Simulation summary

crystal & symmetry & case & lab value & method & remark & result \\
\hline
UAu$_{2}$ & Cmmm & under biaxial strain of +2% in the (001) plane & unstrained UAu2 (P6/mmm): ordered moment 1 μB (for U, 2 K, magnetometry and neutron diffraction) & LDA & doubtful: the result may have an error that comes from the set-up or the analysis & highest spin magnetic moment among all atomic sites 2.081 μ_B \\
Mn$_{3}$AlTe$_{6}$ & Pm & 1.5 GPa & - & PBEsol & - & highest spin magnetic moment among all atomic sites 3.379 μ_B \\
CsMnFeCl$_{6}$ & P312 & - & - & WC & not the ground state; doubtful: the smearing may have much effect on the result & highest spin magnetic moment among all atomic sites 4.468 μ_B \\
PrSCl & P4/nmm & - & - & PBEsol+SOC & - & highest spin magnetic moment among all atomic sites 1.881 μ_B; magnitude of the largest atomic orbital magnetic moment 1.525 μ_B \\
PtCuF$_{4}$ & Immm & uniaxially strained by +1.5% along [100] & - & HSE06 & doubtful: the k-mesh, or the interpolation on it, may be too coarse & highest spin magnetic moment among all atomic sites 0.722 μ_B \\
MnTi$_{2}$Se$_{4}$ & C2/m & up-up-down spin configuration & - & LDA (VWN) & - & highest spin magnetic moment among all atomic sites 3.403 μ_B; ΔE vs. the calculation with initially parallel spins 23.29 meV per Mn atom \\
Rb$_{3}$MnO$_{4}$ & I$\bar{4}$2m & same cell size and shape as K$_{3}$MnO$_{4}$ & - & TM & - & highest spin magnetic moment among all atomic sites 1.562 μ_B \\
Cr$_{3}$MnSe$_{8}$ & R$\bar{3}$m & under biaxial strain of -3% in the (0001) plane & - & HSE06 & - & highest spin magnetic moment among all atomic sites 3.563 μ_B \\
CuMnO$_{2}$ & P$\bar{1}$ & - & ordered moment 3.03 μB (triclinic low-temperature crednerite (C-1 setting), for Mn, 4 K, neutron powder diffraction) & mBJ & - & highest spin magnetic moment among all atomic sites 3.558 μ_B \\
Ba$_{2}$IrO$_{4}$ & P4/mmm & - & Ba2IrO4 (I4/mmm): ordered moment 0.34 μB (for Ir, muon spin rotation) & vdW-DF2 & - & highest spin magnetic moment among all atomic sites 1.584 μ_B \\
MgVI$_{4}$ & C2/m & up-up-down spin configuration & - & PBEsol+SOC & - & highest spin magnetic moment among all atomic sites 2.577 μ_B; magnitude of the largest atomic orbital magnetic moment 0.038 μ_B; ΔE vs. the state converged from a ferromagnetic initial guess 3.761 meV per V atom \\
K$_{2}$BaIrO$_{4}$ & I$\bar{4}$m2 & under biaxial strain of +1% in the (001) plane & - & r2SCAN & - & highest spin magnetic moment among all atomic sites 1.671 μ_B; E(ε) − E(0) 1.768 meV atom⁻¹; direction-averaged in-plane stress σ$_{ip}$ (positive for tension) 1.813 GPa \\
Li14Mn2O9 & P-3 & +3% biaxial strain in the (0001) plane, other dimensions held & - & PBEsol & - & highest spin magnetic moment among all atomic sites 3.833 μ_B; E(ε) − E(0) 8.954 meV atom⁻¹; direction-averaged in-plane stress σ$_{ip}$ (positive for tension) 4.834 GPa \\
Na$_{2}$AuCoO$_{4}$ & Pm & 8 GPa & - & LMBJ & - & highest spin magnetic moment among all atomic sites 1.946 μ_B \\
FeCo$_{2}$S$_{4}$ & C2/m & - & - & HSE06 & doubtful: the cell isn't fully relaxed & highest spin magnetic moment among all atomic sites 3.558 μ_B \\
C$_{4}$H$_{12}$Br$_{2}$CuN$_{20}$ & P4nc & - & - & r2SCAN-L & - & highest spin magnetic moment among all atomic sites 0.633 μ_B \\